Computed values

formula & symmetry & system & theory & remark & result & measured \\
\hline
GaAl2N3 & Cm & Cm order with 44% unlike pairs & PBE+D3 & doubtful: it includes the strain energy of another functional's geometry & formation energy -1.10 eV per atom & - \\
Ga₂NP & P3m1 & uniaxial strain ∥ [0001]: +1.2% & GGA-PBEsol & without LO-TO splitting & highest zone-center phonon 553 cm⁻¹ & - \\
antifluorite magnesium stannide & - & pressure: 1 GPa & LDA & - & lowest optical phonon at the zone centre (negative if imaginary) 203.4 cm⁻¹ & - \\
MoSeTe & Imm2 & Imm2 ordered phase, 65% dissimilar pairs & rev-vdW-DF2 & - & density 7.282 g/cm³; mean distance to the nearest neighbour 2.603 Å; lattice constant a 3.419 Å; lattice constant b 27.38 Å; lattice constant c 5.896 Å & - \\
hexagonal YPdAl & P6̄2m & (112̄0) biaxial strain, ε = -3% & PET-OMAD-S (machine-learned potential) & - & energy relative to the unstrained cell 13.88 meV/atom; mean in-plane stress, positive in tension -3.826 GPa & - \\
B1 niobium carbide & - & - & GGA-PBEsol & - & volume 11.2 Å³ per atom & volume = 11.16 Å³/atom (diffraction) \\
rock-salt KCl & Fm-3m & at 4 GPa & r²SCAN & without LO-TO splitting & highest zone-center phonon 199 cm⁻¹ & KCl (Fm-3m) at ambient pressure: highest zone-centre phonon = 145.4 cm⁻¹ \\
KNa₂PS₄ & I4̄2m & - & GGA-PBEsol & - & volume 24.5 Å³ per atom & - \\
CeCu₂Ge₂ & I4/mmm & - & LDA (VWN) & doubtful & density of states within about 0.2 eV of the Fermi level 1.200 states/eV per atom; spin polarisation near the Fermi level 65.78 % & - \\
WCrN & P4/nmm & +1% uniaxial strain along [110] & PET-OMat-S (machine-learned potential) & - & volume 10.8 Å³ per atom & - \\
TiO₂ (titanium dioxide) & Fd3̄m & - & GGA-PBE & - & static dielectric constant 7.5 & TiO2 (rutile, P42/mnm): static permittivity = 90 (microwave substrate) \\
PtTe & R3̄m & under biaxial strain of +2% in the (0001) plane, other dimensions fixed & PBE+D3(BJ) & doubtful & energy relative to the unstrained cell 11.73 meV/atom & - \\
ordered Zr₀.₅Hf₀.₅O₂ & P4̄m2 & uniaxial strain ∥ [110]: +1.2% & GGA-PBE & - & lattice constant a 3.622 Å; lattice constant c 5.246 Å; density 8.053 g/cm³; mean distance to the nearest neighbour 2.076 Å; shortest distance from Zr to its first shell of neighbours 2.081 Å; longest distance from Zr to its first shell of neighbours 2.081 Å & - \\
MoReTe4 & P-6m2 & at 3 GPa & LDA & doubtful: the k-mesh, or the interpolation on it, may be too coarse & density of states at the Fermi level 0.708 states/eV per atom & - \\
HfSnGe4Si2O16 & C2/m & +3% shear strain between [001] and [010] & PET-OMAD-S+D3(BJ) (machine-learned potential) & - & energy relative to the unstrained cell 3.504 meV/atom; shear stress 3.864 GPa & - \\
defect chalcopyrite ZnGa2Se4 & I-4 & - & GGA-PBEsol & - & lattice constant a 5.505 Å; lattice constant c 10.87 Å; density 5.252 g/cm³; mean distance to the nearest neighbour 2.427 Å & a = 5.496, c = 10.99 Å (defect chalcopyrite, 298 K, structure assignment uncertain), density = 5.21 g/cm³ (defect chalcopyrite, structure type marked uncertain) \\
Hf₄WC₅ & R3̄m & - & r²SCAN & - & density of states within about 0.2 eV of the Fermi level 0.179 states/eV per atom & - \\
Y₃Sc₄GaN₈ & Pm & - & PET-OMat-S (machine-learned potential) & - & shear modulus (Hill average) 92.09 GPa; Young's modulus (Hill average) 232.2 GPa; Poisson's ratio (Hill average) 0.261; longitudinal speed of sound in a polycrystal 7.428 km/s; transverse speed of sound in a polycrystal 4.227 km/s; elastic Debye temperature 600.3 K & - \\
ordered CdS₀.₇₅Se₀.₂₅ & Cm & (001) biaxial strain, ε = -3% & Stillinger-Weber (force field) & - & volume 24.5 Å³ per atom & - \\
ordered Sn₀.₂Si₀.₈C & P3m1 & - & GGA-PBEsol & - & hole mass (harmonic mean over directions) 0.591 m_e & - \\
ZrTi₃NbN₅ & I4mm & (001) biaxial strain, ε = +3% & GGA-PBE & - & strain normal to the (001) plane -1.262 % & - \\
Y₂GaSbN₄ & P3m1 & pressure: 3 GPa & SevenNet-0 (machine-learned potential) & - & volume 15.7 Å³ per atom & - \\
GeSiC & P3m1 & - & GGA-PBEsol & - & density of states at the Fermi level 0.211 states/eV per atom & - \\
Pb₂ZrTiO₆ (PZT 50/50) & Amm2 & (001) biaxial strain, ε = -1.5% & GGA-PBE & - & energy relative to the unstrained cell 0.967 meV/atom; mean in-plane stress, positive in tension -0.754 GPa & - \\